{"compound": "NbFe6Ge4Si2", "space_group": "P6/mmm", "method": "hybrid DFT (HSE06)", "net magnetic moment [μB per atom]": 0.00}
{"compound": "Al₂Co₃W₃", "space_group": "#155", "method": "EAM (force field)", "remark": "without LO-TO splitting", "highest zone-center phonon frequency [cm⁻¹]": 310}
{"compound": "Al₂Ni₅Cu", "space_group": "#139", "method": "MACE-MPA-0 (machine-learned potential)", "volume [Å³ per atom]": 11.4}
{"compound": "CO₂ phase III", "system": "under biaxial strain of +0.75% in the (010) plane", "method": "PBEsol+D3", "volume [Å³ per atom]": 13.2, "experiment": "unstrained CO2 (Pa-3): volume 14.82 Å³/atom (150 K, diffraction)"}
{"compound": "ZnHg2SSe2", "space_group": "P3m1", "method": "DFT (r2SCAN)", "volume [Å³ per atom]": 21.2}
{"compound": "InAl₅P₂As₄", "space_group": "#156", "method": "hybrid DFT (HSE06)", "calculated band gap [eV]": 1.47}
{"compound": "TaInO₄", "space_group": "#63", "system": "under biaxial strain of -2.4% in the (001) plane", "method": "AM05", "mean electron effective mass [electron masses]": 0.60}
{"compound": "Co₄Ir₂MoNb", "space_group": "#65", "method": "OFR2", "net magnetic moment [μB per atom]": 0.19}
{"compound": "TaRuPb₂O₆", "space_group": "#123", "method": "DFT (r2SCAN)", "density [g/cm³]": 10.14, "mean distance to the nearest neighbour [Å]": 2.128, "lattice constant a [Å]": 4.022, "lattice constant c [Å]": 8.021, "mean distance from the Ru site to its 6 nearest neighbours [Å]": 2.024}
{"compound": "Cs2SiF6", "space_group": "Fm-3m", "method": "DFT-PBEsol", "formation energy [eV per atom]": -3.21, "experiment": "formation enthalpy -2801 kJ/mol, or -3.226 eV/atom (298 K)"}
{"compound": "FeCoPdNi", "space_group": "P2/m", "system": "+0.5% biaxial strain in the (001) plane", "method": "CHGNet 0.3.0 (machine-learned potential)", "volume [Å³ per atom]": 12.3}
{"compound": "Sc₄SiPS₂", "space_group": "#67", "method": "BEEF-vdW", "remark": "doubtful: it includes the strain energy of another functional's geometry", "formation energy [eV per atom]": -1.53}
{"compound": "TiCo2Si6", "space_group": "P-3m1", "method": "DFT (r2SCAN)", "lattice constant a [Å]": 3.647, "lattice constant c [Å]": 10.83, "density [g/cm³]": 4.450, "mean distance to the nearest neighbour [Å]": 2.310, "shortest distance from Ti to its first shell of neighbours [Å]": 2.623, "longest distance from Ti to its first shell of neighbours [Å]": 2.863}
{"compound": "Ga₇Pd₃", "space_group": "#229", "method": "DFT (r2SCAN)", "density [g/cm³]": 7.916, "mean distance to the nearest neighbour [Å]": 2.580, "lattice constant a [Å]": 8.782, "mean distance from the Ga site to its first shell of neighbours [Å]": 2.675, "experiment": "a = 8.76 Å (Ir3Sn7 type)"}
{"compound": "PdPt₃Fe₄", "space_group": "#12", "method": "DFT-PBEsol", "volume [Å³ per atom]": 13.4}
{"compound": "PbGaIO₆", "space_group": "#149", "method": "DFT-PBEsol", "elastic Debye temperature [K]": 359.8}